Computed values

Cs2Pd3Te4 (Fmmm) | HSE06 | calculated least direct gap 1.36 eV | calculated band gap with spin-orbit coupling 1.12 eV | calculated least direct gap with spin-orbit coupling 1.33 eV
C8H13Br2NO4 (P2_1, No. 4) | r2SCAN+rVV10 | electron effective mass 10.00 electron masses
Zr3Cu2Zn (Fd-3m, No. 227) | r²SCAN | plasma frequency 2.32 eV | rms Fermi velocity 1.91 ×10⁵ m/s | resistivity times mean free path 18.6 ×10⁻¹⁶ Ω m²
ThPuS4 (P4/mmm, No. 123) | r²SCAN | mean Bader basin volume (Th) 20.1 Å³ | mean Bader basin volume (Pu) 18.7 Å³ | mean Bader basin volume (S) 26.0 Å³
CuScSnS3 (Cmcm, No. 63), 119Sn nuclear gamma resonance (NGR) spectrum | r²SCAN | isomer shift against CaSnO3 or SnO2 (Sn) 4.05 mm/s | quadrupole splitting (Sn) -0.38 mm/s | field gradient Vzz (Sn) 4.08 ×10²¹ V/m² | field gradient's asymmetry (Sn) 0.84
YPd2Cu (I4/mmm, No. 139) | r²SCAN | unscreened plasma energy of free electrons 5.09 eV | least unscreened plasma energy over polarisations 4.78 eV | lowest plasmon 10.66 eV | interband onset 0.41 eV | sunlight absorbed by an opaque piece 46 % | daylight through a 10 nm film 26 %
defect chalcopyrite zinc selenogallate (I-4, No. 82) | r²SCAN | gap slope with pressure 69.9 meV/GPa | calculated gap slope with log volume -3.10 eV | calculated least direct gap slope with log volume -3.10 eV | hydrostatic bulk modulus 44.3 GPa; vs experiment: ZnGa2Se4 (defect stannite, I-42m): bulk modulus 47 GPa (powder, 300 K, high-pressure X-ray diffraction)
Tl2SI6 (Fm-3m, No. 225) | r2SCAN with spin–orbit coupling | r2SCAN gap with the coupling 0.16 eV